## rhombohedral In2O3, (0001) slab, slab thickness = 4.9 Å
PBE0@PBE results
calculated Eg: 3.40 eV
observed: bulk In2O3 (corundum (α), R-3c): optical gap 3.7 eV

## Heusler Ru2FeSi, (110) slab, slab thickness = 8.3 Å
DFT-PBE results
calculated Eg: 0.00 eV

## cubic BaCl2, (111) slab, slab thickness = 12.8 Å
PBE0@PBE results
calculated Eg: 7.34 eV

## GaS (P63mc, #186), free-standing 2D crystal, layer count 3
PBEsol+D3 results
calculated Eg: 1.76 eV
observed: GaS (beta-GaS, hexagonal layered, P63/mmc): band gap 2.44 eV (few layers, 10.3 nm, spectroscopic imaging ellipsometry)

## ZrTiO4, thin film exposing the (100) face, thickness: approx. 8 Å
DFT-PBE results
calculated Eg: 2.95 eV

## AlTaO4 (C2/m)
HSE06@PBE results
calculated Eg: 6.03 eV

## AlInB2O6 (R-3, #148)
HSE03 results
calculated Eg: 5.75 eV

## KCaCO3F (P-6m2, #187), (11-20) slab, slab thickness = 10.3 Å
DFT-PBE results
calculated Eg: 3.96 eV

## Mg6S3Te2Se (P31m, #157)
DFT-PBE results
calculated Eg: 1.95 eV

## CoAgSb2 (P-3m1, #164), (10-10) slab, slab thickness = 10.4 Å
DFT (LDA) results
calculated Eg: 0.00 eV

## LaYAl2O6 (R32, #155)
GW (G0W0@PBE) results
calculated Eg: 6.89 eV

## In2GaAsSb2 (P3m1, #156)
DFT-HSE06 results
calculated Eg: 0.00 eV

## TiSnO4 (Cmmm)
DFT-r2SCAN results
calculated Eg: 2.03 eV

## BiSb3Te6 (Cm, #8), free-standing 2D crystal, layer count 2
revPBE+D3(BJ) results
calculated Eg: 0.46 eV
observed: bulk BiSb3Te6 (alloy, R-3m): band gap 0.17 eV (FTIR absorption edge)

## BiSb3SeTe5 (Cm)
HSE06@PBE results
remark: doubtful: the step to a band edge, which was taken from another method's bands, may not hold here
calculated Eg: 0.00 eV

## PtGe2 (Pnnm, #58), (010) slab, slab thickness = 6.2 Å
optB88-vdW results
calculated Eg: 0.00 eV
observed: bulk PtGe2 (Pnnm): band gap 0 eV (metallic, no gap)

## Al4PSb3 (Pmm2, #25)
PBE+D3(BJ) results
calculated Eg: 0.62 eV

## Cs2KScV2O8 (P3m1)
DFT-HSE06 results
calculated Eg: 4.57 eV

## GaLuO3 (R3, #146)
DFT-PBE results
calculated Eg: 3.18 eV

## Sn3Se2S4 (P-1, #2)
HSE06@PBE results
calculated Eg: 1.56 eV

## Cd2Zn2SeTe3 (R3m, #160)
optB88-vdW results
calculated Eg: 0.42 eV

## In2GaP2As (Imm2, #44)
HSE06@PBE results
calculated Eg: 1.45 eV

## MgZnS2 (R3m, #160), (11-20) slab, slab thickness = 5.8 Å
DFT-PBEsol results
calculated Eg: 2.79 eV

## AlIn3N4 (P-43m, #215)
DFT-PBE results
calculated Eg: 0.67 eV